DFT results

Within HSE06, tetragonal Ca3HfTiO7 [I4mm, #107] (at 16 gigapascals) is found to have a computed smallest valence-to-conduction band gap at the same k-point of 3.871 eV.

Within MACE-MPA-0 (machine-learned potential), tetragonal Ta3Cd2 [I4/mmm, #139] (remark: doubtful: it relaxed to a cell whose proportions differ from the given one's by over 8%; without LO-TO splitting) is found to have a top zone-centre optical mode of 133 1/cm.

UPd2Ge2 [I4/mmm] was studied in LDA, where its mean density of states in a window of roughly ±0.4 eV centred on EF equals 1.652 states/eV per atom and its largest single-site spin moment (m_max) equals 1.950 μB. In experiments on it, the ordered moment is 1.97 μB (powder, for U, 4.2 K, neutron diffraction).

Within PBEsol, Sr3CaAg8 [C2] (at 1 GPa) is found to have an atomic volume of 23.5 Å3/atom.

Within PET-OMat-S (machine-learned potential), cubic TiCrIrZn [F-43m, #216] is found to have a bulk modulus B of 180 GPa.

triclinic C20H20F6O4PS12 [P-1, #2] (uniaxially strained by +0.75% along [010]) was studied in HSE06+D3(BJ), where its computed band gap equals 0.00 eV.

orthorhombic Pt3SnSb2 [Cmcm, #63] was studied in MACE-MPA-0 (machine-learned potential), where its atomic volume equals 21.2 Å3/atom.

Within PBEsol, orthorhombic Y2ScGaN4 [Cmmm, #65] is found to have a reciprocal of the direction-averaged inverse hole effective mass of 0.294 mₑ, a G_VRH of 103.7 GPa, a modulus of elasticity (Hill average) of 259.3 GPa, a VRH Poisson's ratio of 0.251 and an isotropic aggregate VP of 7.385 km/s.